Within PBEsol, strontium calcium silicide (SrCaSi) (Pnma) is found to have an average volume per atom of 29.3 Å3/atom. Measurements on SrCaSi (Pnma) find a volume of 30.63 Å³/atom (diffraction). Within PBE, barium palladium phosphide (BaPd₂P₂) (P4/mmm) (at 1 GPa) is found to have a volume strain εV of -1.574 %. Within PBEsol, yttrium scandium gallium nitride (Y₃Sc₄GaN₈) (Pmmm) (under uniaxial strain of +2% in the [100] direction) is found to have a longest center-to-vertex distance in the N coordination polyhedron of 2.385 Å and an average transverse strain of -0.415 %. ZrS2 (P-3m1) was studied in PBE+D3(BJ), where its average volume per atom equals 21.8 Å3/atom. NiPd intermetallic (R3̄m) (at the lattice parameters of NiFe) was studied in LDA (VWN), where its net spin moment equals 0.43 μ_B/atom. Within rev-vdW-DF2, TiMo₇ intermetallic (C2/m) is found to have an electronic density of states near the Fermi level (within about 0.2 eV) of 0.517 states/eV per atom. nickel silicide (Ni₇Si₄) (P6̄m2) ((0001) plane strained biaxially by +1%, remaining dimensions unchanged) was studied in MACE-MPA-0 (machine-learned potential), where its strain-induced change in total energy equals 3.439 meV per atom and its average in-plane stress (σxx + σyy)/2 (tensile > 0) equals 4.661 GPa. Within PET-OMat-S+D3(BJ) (machine-learned potential), Ga₄SeS₃ (P6̄m2) is found to have an average volume per atom of 22.2 Å3/atom.